Crystal  Space group  Case  Method  Theoretical band gap [eV]  measured
tetragonal ordered Hg₀.₅Zn₀.₅Te  P4̄m2  under biaxial strain of +3% in the (001) plane  HSE06  0.88  -
tetragonal ZnLaCoAl₂  P4/mmm  -  PBEsol  0.00  -
KHI2  R-3m  -  DD-r²SCANH  6.42  -
rhombohedral K₂ScTlI₆  R3  -  HISS  3.64  -
1T-palladium diselenide  -  at 20 gigapascals  HSE06  0.00  PdSe2 (layered pentagonal, Pbca) at ambient pressure: band gap 0.5 eV (optical transmission and reflection)
AgCuZnSiTe2Se2  P1  -  HISS  2.15  -
monoclinic In₆GaAs₃Sb₄  Cm  at 4 gigapascals  HSE03  0.31  -
monoclinic V₂MoTe₆  C2/m  -  PBEsol+DMFT  0.00  -